Calculated properties

GFN1-xTB (tight binding) gives C5Ge2Si3 in R3m, #160 (remark: doubtful: it relaxed to a cell whose proportions differ from the given one's by over 8%) a volume of 12.1 Å³/atom.
HSE06 hybrid DFT predicts that TiIrRhIn in I-4m2, #119 (+0.5% equibiaxial strain in (001)) has a volume of 15.5 Å³/atom.
Experimentally, CsNbO3 (P21/c) has a volume of 18.67 Å³/atom (diffraction). r2SCAN meta-GGA gives cesium niobate in R3m, #160 a volume of 15.4 Å³/atom.
GGA-PBEsol gives NbCuZn2 in P4/mmm, #123 a volume of 13.9 Å³/atom.